Simulation summary

Task: estimate the SCAN result for K2Hg(CN)4 in Fd-3m.
Answer: theoretical direct gap Eg^dir 6.42 eV

Task: estimate the BEEF-vdW result for KTP-type RTP.
Answer: theoretical direct gap Eg^dir 3.05 eV
Experiment gives it an optical gap of 3.35 eV (along b, polarized transmission).

Task: estimate the B3LYP result for B1 caesium fluoride (on the r2SCAN structure).
Answer: theoretical direct gap Eg^dir 7.89 eV

Task: estimate the an optimally tuned hybrid with spin-orbit coupling result for SnBaS2 in P2_1/c, no. 14 (on the r2SCAN+rVV10 structure).
Answer: theoretical direct gap Eg^dir 2.90 eV
In the lab, it shows a band gap of 2.4 eV (monoclinic).